lanthanum cobalt boride LaCo2B2 (space group I4/mmm), -2% biaxial strain parallel to (001) by DFT-PBEsol -> lowest optical-branch frequency at the BZ center (negative for an imaginary mode) 128.9 1/cm, phonon-limited basal-plane resistivity at 300 K 22.82 μΩ·cm, phonon-limited resistivity along the c axis at 300 K 14.56 μΩ·cm, electron-phonon coupling parameter 0.314, electronic mean free path at T = 300 K 7.391 nm; vs experiment: unstrained LaCo2B2 (I4/mmm): resistivity = 70 μΩ cm (polycrystal, 300 K, DC four-probe)
ordered Cd0.5Hg0.25Zn0.25Se (space group Amm2) by DFT-PBEsol -> lowest optical-branch frequency at the BZ center (negative for an imaginary mode) 20.61 1/cm, lattice thermal conductivity (κxx + κyy + κzz)/3 at 300 K 1.739 W m⁻¹ K⁻¹, directionally averaged lattice thermal conductivity at 300 K without isotope scattering 1.754 W m⁻¹ K⁻¹
TiCu3 (space group Pmmn), -1% uniaxial strain along [010] by EAM (force field) -> lowest optical-branch frequency at the BZ center (negative for an imaginary mode) 75.79 1/cm
AlSiTe (space group R-3m) by DFT (LDA) -> lowest optical-branch frequency at the BZ center (negative for an imaginary mode) 43.68 1/cm
zinc sulfide ZnS (space group P6_3mc), uniaxially strained by -0.5% along [1-100] by DFT-PBEsol -> lowest optical-branch frequency at the BZ center (negative for an imaginary mode) 17.51 1/cm
ruthenium cobalt lead oxide RuCoPbO6 (space group P312) by DFT-HSE06 (remark: doubtful) -> lowest optical-branch frequency at the BZ center (negative for an imaginary mode) 115.3 1/cm
strontium cobalt gallium germanide Sr2Co2GaGe (space group P4mm) by DFT-HSE06 (remark: doubtful: a missing or small moment may come from starting with too little spin, or none) -> lowest optical-branch frequency at the BZ center (negative for an imaginary mode) 83.76 1/cm
La2AlSi (space group Amm2) by MACE-MPA-0 (machine-learned potential) -> lowest optical-branch frequency at the BZ center (negative for an imaginary mode) 69.80 1/cm
AgHg2InSe4 (space group I-42m), -2% biaxial strain in the (001) plane by rev-vdW-DF2 -> lowest optical-branch frequency at the BZ center (negative for an imaginary mode) 11.91 1/cm
magnesium tantalum oxide MgTa2O6 (space group Amm2) by DFT-PBEsol -> lowest optical-branch frequency at the BZ center (negative for an imaginary mode) 59.37 1/cm, mean high-frequency relative permittivity 2.914, long-wavelength index of refraction (isotropic average) 1.707; vs experiment: MgTa2O6 (P42/mnm): refractive index = 2.18 (along c, direct focusing in a polarizing microscope)
ordered InP0.5As0.25Sb0.25 (space group I-42m) by DFT-PBEsol -> lowest optical-branch frequency at the BZ center (negative for an imaginary mode) 51.20 1/cm, lattice thermal conductivity (κxx + κyy + κzz)/3 at 300 K 14.10 W m⁻¹ K⁻¹, lattice thermal conductivity κ⊥ (normal to c) at 300 K 14.70 W m⁻¹ K⁻¹, lattice thermal conductivity κL along c at 300 K 12.89 W m⁻¹ K⁻¹, directionally averaged lattice thermal conductivity at 300 K without isotope scattering 14.15 W m⁻¹ K⁻¹
lanthanum aluminum silicide LaAl2Si2 (space group P-3m1) by PET-MAD-S 1.6 (machine-learned potential) -> lowest optical-branch frequency at the BZ center (negative for an imaginary mode) 125.0 1/cm
cobalt aluminum lead silicide Co2Al2PbSi (space group Imma) by MACE-MPA-0 (machine-learned potential) -> lowest optical-branch frequency at the BZ center (negative for an imaginary mode) 67.79 1/cm
calcium magnesium phosphide CaMg2P2 (space group P-3m1), -3.6% strain along the [0001] axis, no transverse cell relaxation by DFT-PBEsol -> lowest optical-branch frequency at the BZ center (negative for an imaginary mode) 171.9 1/cm
HfK2O6Te (space group Fm-3m) by LDA+U -> lowest optical-branch frequency at the BZ center (negative for an imaginary mode) 122.3 1/cm, mean high-frequency relative permittivity 4.189, long-wavelength index of refraction (isotropic average) 2.047, birefringence (ne − no) 0.000
ordered In1.5Al0.5NSb (space group Pmm2) by DFT-PBEsol -> lowest optical-branch frequency at the BZ center (negative for an imaginary mode) 11.78 1/cm